First-principles data

r2SCAN meta-GGA gives AsSbSTe$_{2}$ [R3m] a hole eff. mass (directional harmonic avg.) of 0.228 m₀. CHGNet 0.3.0 (machine-learned potential) predicts that NbFeCoSi [F-43m] (uniaxial [110] strain of -1.5%) has an atomic volume of 12.6 Å3/atom. DFT-LDA gives GeBi$_{3}$SbS$_{7}$ [P3m1] an atomic volume of 23.2 Å3/atom. PET-OMat-S (machine-learned potential) gives Sn$_{3}$Ge$_{2}$SiN$_{8}$ [Pm] ((001) plane strained biaxially by -1%) an atomic volume of 14.3 Å3/atom. DFT (PBE) predicts that Cs$_{2}$Zn$_{3}$CrP$_{4}$ [C222] has a maximum atom-resolved spin moment of 1.880 μB. DFT (PBE) predicts that EuMnO2 [R-3m] (remark: not the ground state) has an a-axis length of 3.422 Å, a c-axis lattice parameter of 16.06 Å, a density of 7.309 g/cm^3 and an average nearest-neighbour interatomic distance of 2.351 Å. DFT (PBEsol) gives MgCd3Zn4O8 [P3m1] (+2% biaxial strain in the (0001) plane, other dimensions held) a hole eff. mass (directional harmonic avg.) of 0.261 m₀, an E$_{strain}$ of 7.798 meV atom⁻¹ and a mean in-plane stress (negative in compression) of 4.768 GPa. GFN1-xTB (tight binding) predicts that In$_{4}$As$_{3}$N [P-43m] has an atomic volume of 24.6 Å3/atom. DFT (PBEsol) gives LaLuAl$_{2}$O$_{6}$ [P4/mmm] (under 5 GPa pressure) an atomic volume of 10.0 Å3/atom. r2SCAN meta-GGA gives 4H-carborundum (under 2.5 GPa pressure) an atomic volume of 10.2 Å3/atom. In the lab, SiC (R3m) at ambient pressure shows a volume of 10.33 Å³/atom (diffraction). DFT (PBE) predicts that NbMoPt$_{4}$Si$_{6}$ [Pm] (uniaxial [010] strain of -1.5%) has a theoretical E$_{g}$ of 0.00 eV. DFT-LDA gives Fe$_{3}$RhCo$_{2}$ [Pmma] (uniaxial [001] strain of +1.6%) a total magnetic moment per atom of 2.19 μ_B/atom. HSE06@PBE predicts that KYS2 [R-3m] (+1.5% uniaxial strain along [1-100]) has a theoretical E$_{g}$ (direct) of 4.179 eV. r2SCAN meta-GGA gives Ga$_{5}$PAs$_{4}$ [Cm] an atomic volume of 22.2 Å3/atom. PET-OMAD-S (machine-learned potential) predicts that W$_{3}$Ag [P2/m] has a formation enthalpy of 0.49 eV per atom. DFT (PBE) predicts that Zn3Ga2O6 [R3m] has an atomic volume of 11.6 Å3/atom.